According to r²SCAN, BeSiN2 [Cm] has a volume of 8.4 Å³/atom. As measured, BeSiN2 (Pna21) has a volume of 8.36 Å³/atom (diffraction).